When CaSn(AsO$_{4}$)$_{2}$ (No. 12) is calculated with DFT (r2SCAN), the calculated Kane energy of the transition across the least direct gap is 0.44 eV.
We ran r²SCAN+D4 on beta-zirconium nitride iodide and found that its density is 6.02 g/cm³ and its energy above competing phases is 25 meV/atom. When ZrNI (FeOCl type, Pmmn) is measured, the density is 5.31 g/cm³ (X-ray density, X-ray powder diffraction).
We ran DFT (PBEsol) on LiHf$_{2}$VN$_{4}$ (No. 119) and found that its largest atomic moment is 0.78 μB, its magnetisation is 0.00 T and its size of the spin polarisation at Fermi level is 0.0 %.
When Sc$_{3}$MgZr$_{4}$Pt$_{8}$ (No. 221) is calculated with DFT (PBEsol), the energy of formation is -1.03 eV/atom.
We ran DFT (r2SCAN) on NaLiGa$_{2}$S$_{4}$ (No. 82) and found that its highest vibration at Γ, without the longitudinal shift is 365 cm⁻¹, its strongest Raman line between 120 and 400 cm⁻¹ is 274 cm⁻¹, its scattering efficiency of the strongest Raman line between 120 and 400 cm⁻¹ is 310.1 10⁻⁹ per cm and steradian, its scattering efficiency of all the Raman lines between 120 and 400 cm⁻¹, longitudinal ones aside is 524.9 10⁻⁹ per cm and steradian and its share of the strongest Raman line between 120 and 400 cm⁻¹ in the spectrum's area is 53 %.
When K2VF7 (Cmme) is calculated with r²SCAN+rVV10, the energy of formation is -3.06 eV/atom.
When Ge$_{2}$ICl$_{3}$ (No. 6) is calculated with r²SCAN+rVV10 with independent particles and HSE06's gap, at long wavelengths, the long-wave birefringence by independent particles is 0.284 and the long-wave refractive index by independent particles is 2.23.
We ran DFT (r2SCAN) on Th$_{2}$Si(P$_{2}$O$_{7}$)$_{3}$ (No. 4) and found that its static permittivity is 7.9.
We ran r²SCAN+rVV10 on Cs$_{2}$PbClF$_{3}$ (No. 107) and found that its lowest optical vibration at Γ is 10 cm⁻¹, its highest vibration at Γ, with the longitudinal shift is 346 cm⁻¹ and its mean frequency of the polar vibrations is 31 cm⁻¹.
We ran r²SCAN+rVV10, averaged at 300 K on Cs$_{3}$AuSn$_{4}$ (No. 59) and found that its mean hole mass is 0.46 mₑ.
When rubidium germanium bromide (No. 26) is calculated with r²SCAN+rVV10, the energy of formation is -1.17 eV/atom.
We ran a learned potential, quasi-harmonic to first order, on a structure that the potential relaxed and DFT didn't on Al$_{5}$Si$_{5}$C$_{6}$N$_{4}$ (No. 156) and found that its thermal expansion along c at 300 K by a learned potential is 2.8 10⁻⁶/K.
We ran DFT (r2SCAN) on NiGa (No. 191) and found that its phonon-limited resistivity at 300 K along the best direction is 2.87 μΩ cm, its ratio of the highest to the lowest resistivity by direction is 8.86, its phonon-limited resistivity at 77 K by Ziman's formula in r2SCAN is 0.99 μΩ cm, its rise of the phonon-limited resistivity with temperature at 300 K in r2SCAN is 0.37 % per K, its Drude lifetime of the electrons at 300 K in r2SCAN is 22.1 fs and its plasma energy in r2SCAN is 5.61 eV.
We ran DFT (r2SCAN) on Pd3H2 (P-3m1) and found that its volume is 10.0 Å³/atom.
We ran r²SCAN+rVV10 on ZrPO3N (Ima2) and found that its density is 4.72 g/cm³, its energy above competing phases is -29 meV/atom and its cohesive energy is 6.46 eV/atom.
We ran hybrid DFT (HSE06) on YCd$_{4}$O(BO$_{3}$)$_{3}$ (No. 8) and found that its calculated band gap is 3.75 eV.
We ran DFT (r2SCAN) on Li$_{3}$IrPd$_{2}$ (No. 164) and found that its volume is 13.5 Å³/atom.
We ran r²SCAN+rVV10 with independent particles and HSE06's gap, at long wavelengths on barium disulfide (No. 140) and found that its long-wave birefringence by independent particles is 0.174 and its long-wave refractive index by independent particles is 2.23.
We ran self-consistent phonons (a learned potential corrected by r²SCAN, on DFT's structure as the potential relaxed it when warm) on CuScS$_{2}$ (No. 11) (temperature: 300) and found that its lowest static frequency in the superlattice at 300 K by SCPH in a potential corrected to r2SCAN is -29 cm⁻¹, its static frequency of the softest mode that doubles the cell at 300 K by SCPH in a potential corrected to r2SCAN is -21 cm⁻¹, its static frequency of the lowest optical mode at Γ at 300 K by SCPH in a potential corrected to r2SCAN is -29 cm⁻¹, its static frequency of the lowest optical mode at Γ, if it's polar, at 300 K by SCPH in a potential corrected to r2SCAN is -29 cm⁻¹, its anharmonicity σ, with zero-point motion, at 300 K by SCPH in a potential corrected to r2SCAN is 0.34 and its volume at 300 K by SCPH in a potential corrected to r2SCAN is 19.14 Å³ per atom. As measured, CuScS2 (P3m1) has a volume of 18.40 Å³/atom (diffraction).
We ran rev-vdW-DF2 on InSnF$_{3}$ (No. 8) and found that its net moment is 0.00 μB/atom.
We ran hybrid DFT (HSE06) on rubidium tantalate (No. 148) and found that its calculated band gap is 6.04 eV.
We ran r²SCAN+rVV10 on Cu$_{2}$AgAu$_{7}$AlO$_{2}$ (No. 156) and found that its volume is 14.6 Å³/atom.
When NaScRuH6 (F-43m) is calculated with DFT (r2SCAN), the density is 3.81 g/cm³, the energy above competing phases is -70 meV/atom and the cohesive energy is 3.32 eV/atom.
When RbAg$_{3}$TeSe (No. 12) is calculated with r²SCAN+rVV10, averaged at 300 K, the mean hole mass is 0.44 mₑ.